Calculated properties

- hexagonal Hf5GaSn3 in P6_3/mcm, -1% uniaxial strain along [1-100]: r²SCAN density of states within about 0.4 eV of the Fermi energy 0.507 states/eV per atom
- tetragonal AuAsO2 in P4mm: r²SCAN (remark: doubtful: the average over energy may be far from the value at the Fermi level itself, and can even change the other way) density of states within about 0.2 eV of the Fermi energy 0.179 states/eV per atom
- cubic KCuWCl6 in F-43m: SevenNet-0 (machine-learned potential) mean atomic volume 26.5 Å³/atom
- rhombohedral Mg4Zn3O7 in R-3m: SevenNet-0 (machine-learned potential) formation energy per atom -2.13 eV per atom
- rhombohedral Ga3AlO6 in R32, R32 order with 38% unlike pairs: GGA-PBEsol density ρ 5.838 g/cm³, mean NN distance 1.906 Å, unit-cell parameter a 4.950 Å, c lattice constant 26.71 Å
- orthorhombic Ta2O5 in Pmmn, +2.25% biaxial strain in the (010) plane: CHGNet 0.3.0 (machine-learned potential) mean atomic volume 14.5 Å³/atom [experiment: unstrained Ta2O5 (Pmmm): volume = 12.73 Å³/atom (diffraction)]
- trigonal Sn2ZrS5Se in P3m1, on the lattice of Sn2PtS5Se: rev-vdW-DF2 mean NN distance 2.588 Å, mean distance between the zirconium site and the 6 closest atoms 2.565 Å
- 1T-TiSe2 in P-3m1, +3% biaxial strain in the (0001) plane, other dimensions held: DFT-LDA (remark: without LO-TO splitting) highest phonon wavenumber at q = 0 (without LO–TO splitting) 290 cm⁻¹
- monoclinic SnGeO3 in C2/m, +0.75% biaxial strain in the (001) plane: rev-vdW-DF2 directionally averaged hole effective mass (harmonic mean) 0.511 m0, strain energy Es 0.623 meV atom⁻¹, average in-plane stress (σxx + σyy)/2 (tensile > 0) 1.217 GPa
- tetragonal NaCsClI in P4/mmm: GGA-PBE mean atomic volume 45.4 Å³/atom
- Sn2CdO3 in Cmme: rev-vdW-DF2 formation energy per atom -1.23 eV per atom
- ZrGeO4 in Pmn21, +3% biaxial strain in the (100) plane, other dimensions held: r²SCAN directionally averaged hole effective mass (harmonic mean) 1.985 m0, average in-plane stress (σxx + σyy)/2 (tensile > 0) 12.33 GPa
- rhombohedral HfSiO4 in R-3m: r²SCAN mean atomic volume 9.2 Å³/atom [experiment: HfSiO4 (I41/amd): volume = 10.73 Å³/atom (diffraction)]
- Cu6InAuS4 in R-3, -1% biaxial strain in the (10-10) plane: PET-OMAD-S (machine-learned potential) (remark: doubtful: the cells may differ in a second way, such as a distortion that only some of them made, so their differences needn't come from the stated change) mean atomic volume 15.5 Å³/atom
- orthorhombic GeFeH2 in Cmmm: GGA-PBE mean atomic volume 8.6 Å³/atom
- tetragonal Ni2Cu3Al5 in P4/mmm: GGA-PBEsol density of states within about 0.2 eV of the Fermi energy 0.226 states/eV per atom